Computed values

DFT (r2SCAN) gives CdSSeZn in R3m a lattice constant a of 4.044 Å and a unit-cell parameter c of 40.59 Å.

DFT-PBE predicts that As substituting for Bi (site 6 of 6) in GaAlBi2 in P1 (1 in 12) has a lattice constant a of 4.506 Å, a b-axis lattice constant of 7.403 Å, a unit-cell parameter c of 11.90 Å, an average distance from the impurity site to the 4 nearest atoms of 2.565 Å and a per-atom volume change ΔV/V0 of -2.873 %.

DFT-PBE predicts that Sb substituting for P (site 4 of 5) in In3Al2P5 in Cm (1 in 15) has a lattice constant a of 7.119 Å, a b-axis lattice constant of 4.111 Å, a unit-cell parameter c of 17.01 Å, an average distance from the impurity site to the 4 nearest atoms of 2.706 Å and a per-atom volume change ΔV/V0 of 2.315 %.

DFT-PBE predicts that a Cl dopant on a Se site in a sheet of ordered InSe0.5S0.5 (1/9 substitution) has a lattice constant a of 4.007 Å, a vertical height h between the lowest and highest atoms of 5.294 Å, an average distance from the impurity site to the 3 nearest atoms of 2.732 Å and a change in the in-plane area per atom of 0.901 %.

DFT (r2SCAN) gives Sn substituting for Al (site 2 of 2) in Al4Zr2C5 in R-3m (8.33% Sn) a lattice constant a of 3.351 Å, a unit-cell parameter c of 41.41 Å, an average distance from the impurity site to the 4 nearest atoms of 2.190 Å and a per-atom volume change ΔV/V0 of 1.618 %.

DFT-PBEsol predicts that ordered In0.5Ga0.5Sb in P3m1 has a lattice constant a of 4.447 Å, a unit-cell parameter c of 7.346 Å, a calculated density of 5.650 g/cm^3, a mean distance to the closest neighbouring atom of 2.695 Å and a shortest nearest-neighbor distance of 2.655 Å.

DFT-PBEsol predicts that MnP-type palladium monosilicide in Pnma has a lattice constant a of 5.545 Å, a b-axis lattice constant of 3.452 Å and a unit-cell parameter c of 6.077 Å. When it is measured, a = 5.617, b = 3.391, c = 6.153 Å (diffraction, on the paper's own axes).

DFT-PBEsol gives diruthenium phosphide in Fm-3m a lattice constant a of 5.490 Å.